Calculated properties

Q: What does r²SCAN+rVV10 give for a sheet of Hf3SnSe8 (space group P-3m1) (1 layer)?
A: The formation energy is -1.2 eV/atom.

Task: estimate the DFT-PBEsol result for Bi2O2Se (space group No. 139).
Answer: formation energy -1.1 eV/atom
In the lab, it shows a formation enthalpy of -438 kJ/mol (give or take 0.035, at 298 K, from decomposition pressures).

Task: estimate the PET-OMAD-S (machine-learned potential) result for an ultrathin sheet of Y4C4I3Br.
Answer: formation energy -1.0 eV/atom

Task: estimate the MACE-MPA-0 (machine-learned potential) result for an ultrathin sheet of Ta2NiSe5 (space group No. 63) (1 layer) (remark: doubtful: it includes the strain energy of another functional's geometry).
Answer: formation energy -0.7 eV/atom

Task: estimate the DFT-PBEsol result for Mg2Cd2HgTe3Se2 (space group No. 5).
Answer: formation energy -0.6 eV/atom

Task: estimate the MS2 result for ordered Al0.75In0.25Sb (space group No. 215).
Answer: formation energy -0.2 eV/atom

Task: estimate the DFT-PBE result for Al3GaP3As (space group No. 8).
Answer: formation energy -0.5 eV/atom

Q: What does DFT-r2SCAN give for a sheet of Mo3Se2STe3 (remark: doubtful: it includes the strain energy of another functional's geometry)?
A: The formation energy is -0.5 eV/atom.

Task: estimate the DFT-r2SCAN result for paraelectric LiTaO3.
Answer: formation energy -2.9 eV/atom
Experiment gives LiTaO3 (rhombohedral, R3c) a formation enthalpy of -1416 kJ/mol (powder, 298 K, oxide melt solution calorimetry with thermochemical cycle).

Q: What does DFT-r2SCAN give for ordered Mg0.5Zn0.5O (space group No. 156) (remark: doubtful: it includes the strain energy of another functional's geometry)?
A: The formation energy is -2.3 eV/atom.

Q: What does DFT-PBEsol give for an ultrathin sheet of Ge2CrWTe6 (remark: doubtful: a missing or small moment may come from starting with too little spin, or none)?
A: The formation energy is 0.1 eV/atom.

Q: What does PET-OMat-S (machine-learned potential) give for Mo2Co2Ni (space group No. 139)?
A: The formation energy is 0.1 eV/atom.